Experiment gives unstrained GeO2 (rutile, P42/mnm) a band gap of 4.6 eV. At the PBE+D2 level, rutile GeO₂ (space group P4₂/mnm, #136) (biaxial ε_∥ = -3%, (001) plane) shows a calculated smallest direct gap of 1.478 eV.
According to PBEsol, Sr₂ZrTiO₆ (space group P4/mmm, #123) has a calculated smallest direct gap of 2.473 eV.
At the HSE03 level, ScBi2AlO6 (space group R3) shows a calculated smallest direct gap of 2.546 eV.
In experiments on unstrained InS (orthorhombic, Pnnm), the smallest direct gap is 2.58 eV (single crystal, 10 K, optical absorption). According to HSE06@PBE, InS (space group P6₃/mmc, #194) (in the InSe lattice) has a calculated smallest direct gap of 1.104 eV.
Experimentally, Mg0.5Zn0.5O (alloy, P63mc) has a band gap of 4.5 eV (film). At the PBE level, ordered Mg₀.₅Zn₀.₅O (space group R3m, #160) (pressurized to 4 GPa) shows a calculated smallest direct gap of 1.794 eV.
At the HSE06 level, SrZrO₃ (space group R3m, #160) shows a calculated smallest direct gap of 5.447 eV.
Experimentally, unstrained SnO2 (P42/mnm) has a band gap of 3.6 eV (300 K, optical). According to r2SCAN, fluorite-type SnO₂ (in the ZrO₂ lattice) has a calculated smallest direct gap of 2.123 eV.
At the HSEsol level, ZnCd₅Te₆ (space group P31m, #157) (biaxial ε_∥ = +1%, (0001) plane) shows a calculated smallest direct gap of 1.421 eV.
According to PBEsol, InGa₄AlP₆ (space group P3m1, #156) has a calculated smallest direct gap of 0.954 eV.
At the HSE06 level, Pb₄SnS₅ (space group I4/mmm, #139) (pressurized to 2 GPa) shows a calculated smallest direct gap of 0.332 eV.
At the r2SCAN level, InAlSb2 (space group P-4m2) (at 8 GPa) shows a calculated smallest direct gap of 1.420 eV.
At the GW (G0W0 from PBEsol) level, SnSi₂O₆ (space group C2, #5) shows a calculated smallest direct gap of 6.347 eV.
As measured, TlI (Cmcm) has a band gap of 2.79 eV. At the GW (G0W0 from PBE) level, rock-salt TlI shows a calculated smallest direct gap of 3.299 eV.
According to PBEsol0, PbTi₂SiO₈ (space group P3m1, #156) (pressurized to 3 GPa) has a calculated smallest direct gap of 4.321 eV.
At the PBE level, K₂Sn₂AsSb (space group P3m1, #156) (uniaxially strained by +2% along [1-100], zero transverse strain) shows a calculated smallest direct gap of 0.424 eV.
According to PBE, an ultrathin sheet of PbI₂ has a calculated smallest direct gap of 2.840 eV.
At the r2SCAN level, KBiHf₂O₆ (space group Pmm2, #25) shows a calculated smallest direct gap of 3.896 eV.
At the PBE level, Bi₃V₃N₈ (space group Pm, #6) ([100] axis strained uniaxially by +1.2%) shows a calculated smallest direct gap of 0.795 eV.
At the PBE level, InBAlN₃ (space group P2₁, #4) ([010] axis strained uniaxially by -1.2%) shows a calculated smallest direct gap of 2.586 eV.
At the GW (G0W0 from PBE) level, FeAsCl (space group Pmn2₁, #31) (pressurized to 2.5 GPa) shows a calculated smallest direct gap of 0.577 eV.
According to PBE, ordered Sn₀.₄Si₀.₆ (space group Cm, #8) (biaxially strained by +2% in the (001) plane, cell otherwise fixed) has a calculated smallest direct gap of 0.310 eV.
At the HSE06@PBE level, Li16Ta2N8O (space group R-3) (+1.5% biaxial strain in the (0001) plane) shows a calculated smallest direct gap of 4.527 eV.
At the HSE06@PBE level, PbB₂GeO₆ (space group R-3, #148) (biaxial ε_∥ = -0.5%, (0001) plane) shows a calculated smallest direct gap of 5.716 eV.
At the GW (G0W0 from PBE) level, CsSbP₂O₈ (space group P-3, #147) ([0001] axis strained uniaxially by +1.6%) shows a calculated smallest direct gap of 6.146 eV.